orthorhombic PdP2O6 [Pmna, orthorhombic], uniaxially strained by +3% along [100] | HSE06 | computed lowest direct bandgap 3.944 eV | energy relative to the unstrained structure 4.778 meV atom⁻¹ | uniaxial stress (+ tensile, − compressive) 3.735 GPa
hexagonal SrZnOTe [P6_3mc, hexagonal], (10-10) in-plane biaxial strain of +1.5% | HSE06 | computed lowest direct bandgap 2.691 eV
epsilon-FeSi [P213], +2% biaxial strain in the (001) plane | HSE12 (remark: doubtful: the k-points may have missed a band edge, or a crossing of bands) | computed lowest direct bandgap 2.001 eV [experiment: unstrained FeSi (P213): smallest direct gap = 0.08 eV (single crystal, 4.2 K, infrared reflectivity and THz spectroscopy)]
solid hydrogen peroxide (HO) [P4_12_12, tetragonal], P = 2 GPa | rVV10 | computed lowest direct bandgap 4.351 eV
monoclinic AlSeI [C2/m, monoclinic] | LDA | computed lowest direct bandgap 1.701 eV
tetragonal Ca4BiTe2Br [I4/mmm, tetragonal], P = 0.5 GPa | HSE06 | computed lowest direct bandgap 1.770 eV
monoclinic zinc molybdate [C2/c, monoclinic] | LDA | computed lowest direct bandgap 2.951 eV [experiment: ZnMoO4 (P2/c): band gap = 3.17 eV (powder, diffuse reflectance)]
trigonal Mg3Cd3Se5Te [P3m1, trigonal], uniaxially strained by -1.6% along [0001] | mBJ | computed lowest direct bandgap 1.739 eV
SnCdZn6Se8 [P-42m] | LMBJ | computed lowest direct bandgap 1.910 eV
Ga2S2Se [Imm2] | HLE16 | computed lowest direct bandgap 1.442 eV
orthorhombic AuNCO [Cmcm, orthorhombic], using the AgNCO cell parameters | LDA+U | computed lowest direct bandgap 0.977 eV
rhombohedral Sb2Se2Te [R3m, rhombohedral], +2.4% [1-100] uniaxial strain, lateral dimensions fixed | HSE06+D3(BJ) | computed lowest direct bandgap 0.451 eV | energy relative to the unstrained structure 4.514 meV atom⁻¹ | uniaxial stress (+ tensile, − compressive) 2.318 GPa
rhombohedral Pb3Hg2Se5 [R3m, rhombohedral] | GW (G0W0@r2SCAN) | computed lowest direct bandgap 1.089 eV
triclinic MgAl2SeSTe2 [P1, triclinic] | RS-DDH | computed lowest direct bandgap 3.047 eV
Ba2AlTaO6 [Fm-3m] | HSE06 | computed lowest direct bandgap 5.192 eV
rhombohedral ordered In0.6Ga0.4As0.4P0.6 [R3m, rhombohedral] | HISS | computed lowest direct bandgap 1.077 eV
orthorhombic BeMg4Se3Te2 [Imm2, orthorhombic] | DD-r2SCANH | computed lowest direct bandgap 3.579 eV
monoclinic K2Cd2OSe2 [C2/m, monoclinic], (010) in-plane biaxial strain of +1.5% | HSE06 | computed lowest direct bandgap 2.187 eV | energy relative to the unstrained structure 1.947 meV atom⁻¹ | direction-averaged in-plane stress σ_ip (positive for tension) 0.789 GPa
monoclinic ordered Ga0.25Al0.75N [C2/m, monoclinic] | HSE12 | computed lowest direct bandgap 5.356 eV [experiment: Ga0.25Al0.75N (alloy, wurtzite, P63mc): band gap = 5.25 eV (film, 300 K, deep-UV photoluminescence)]
orthorhombic BaSr2S3 [Immm, orthorhombic] | HSE06 | computed lowest direct bandgap 2.619 eV
tetragonal gallium(III) selenide [I4_1md, tetragonal], (001) in-plane biaxial strain of -1.2% | DD-RSH-CAM | computed lowest direct bandgap 3.305 eV [experiment: unstrained Ga2Se3 (α, sphalerite, F-43m): smallest direct gap = 2.1 eV]
β-Ge3N4 [P63/m], +3.6% shear strain between [1-100] and [11-20] | HSE06 | computed lowest direct bandgap 3.731 eV
trigonal Cd2HgZn3Se6 [P3m1, trigonal], using the Cd2HgZn3S6 cell parameters | HSE06 | computed lowest direct bandgap 1.613 eV
In4PAs3 [I-42m] | HSE06 | computed lowest direct bandgap 0.605 eV
trigonal SrPbZn2O2S2 [P3m1, trigonal] | mBEEF | computed lowest direct bandgap 2.976 eV
delafossite AgAlO2 [R-3m], -2.25% uniaxial strain along [1-100] | HSE06 | computed lowest direct bandgap 4.125 eV
trigonal KInS2 [P3m1, trigonal] | HSE06 | computed lowest direct bandgap 2.717 eV
RbNaCdSe2 [I-4m2] | LDA | computed lowest direct bandgap 0.938 eV
rhombohedral cesium bifluoride [R-3m, rhombohedral] | DD-RSH-CAM | computed lowest direct bandgap 12.98 eV
tetragonal Ga2AlAs3 [I-4m2, tetragonal], under biaxial strain of +2% in the (001) plane, other dimensions fixed | PBEsol | computed lowest direct bandgap 0.495 eV
hexagonal aluminum nitride [P6_3/mmc, hexagonal] | r2SCAN | computed lowest direct bandgap 5.910 eV [experiment: AlN (F-43m): smallest direct gap = 5.93 eV (film, spectroscopic ellipsometry)]
trigonal TiSi3C4 [P3m1, trigonal] | DD-RSH-CAM | computed lowest direct bandgap 2.216 eV